Simulation summary

| formula | space group | system | method | remark | result | measured |
|---|---|---|---|---|---|---|
| ordered In0.2Ga0.4Al0.4As | Cm, no. 8 | - | r2SCAN meta-GGA | - | average nearest-neighbor distance at the 4-coordinate As site 2.495 angstrom | - |
| BaY2Ag3 | P4/mmm | - | HSE06 hybrid DFT | - | formation energy -0.27 eV/atom | - |
| ordered Hf0.75Zr0.25Se2 | P-3m1, no. 164 | at 2 GPa | r2SCAN+rVV10 | - | volumetric strain -5.179 % | - |
| Ca2Sb2O7 | C2/m | - | r2SCAN meta-GGA | - | static dielectric constant κ 9.3 | - |
| Cd2Zn2S3Te | R3m | - | DFT-LDA | without LO-TO splitting | top zone-centre optical mode 338 cm^-1 | - |
| CaAuP | P63/mmc, no. 194 | - | rSCAN | - | cell volume per atom 20.9 Å3/atom | volume = 20.47 Å³/atom (diffraction) |
| Ca3LaFe4C4 | I4mm, no. 107 | - | BEEF-vdW | - | calculated energy gap 0.00 eV | - |
| ZrTiSnSe6 | P3m1, no. 156 | +1.5% [0001] uniaxial strain | rVV10 | - | E_strain 0.560 meV atom⁻¹; uniaxial stress (tension positive) 0.486 GPa | - |
| InB3Sb2As2 | R3m | - | DFT (PBEsol) | - | ΘD (elastic) 331.4 K | - |
| Cs5AuCl4 | I4/mmm, no. 139 | - | PET-OMat-S (machine-learned potential) | without LO-TO splitting | top zone-centre optical mode 125 cm^-1 | - |
| MgLa2Y | P4mm | +1.6% biaxial strain in the (001) plane | HSE06 hybrid DFT | - | calculated energy gap 0.00 eV | - |
| BiCuO2 | P63/mmc, no. 194 | - | r2SCAN meta-GGA | - | cell volume per atom 17.2 Å3/atom | - |
| CsBrI2 | R-3m | - | PET-MAD-S 1.6 (machine-learned potential) | - | C11 15.57 GPa; C12 6.71 GPa; C13 -1.95 GPa; C33 29.52 GPa; C44 1.11 GPa | - |
| HfRuTiSi2 | I-4m2, no. 119 | same cell size and shape as HfRuNiSi2 | HISS | - | electronic density of states near the Fermi level (within about 0.2 eV) 0.397 states/eV per atom | - |
| Mg3Zn4Te7 | R3m, no. 160 | - | PET-OMat-S (machine-learned potential) | - | lowest zone-centre optic mode frequency (negative when imaginary) 19.86 cm^-1; Tr(κL)/3 at 300 K 7.387 W m-1 K-1; lattice thermal conductivity κ⊥ (normal to c) at 300 K 7.323 W m-1 K-1; c-axis phonon thermal conductivity κph at T = 300 K 7.516 W m-1 K-1; lattice thermal conductivity (κxx + κyy + κzz)/3 at 300 K with one isotope per element 7.591 W m-1 K-1 | - |
| Ge3Si2C | P3m1 | +1% biaxial strain in the (10-10) plane | DFT-LDA | - | cell volume per atom 18.0 Å3/atom | - |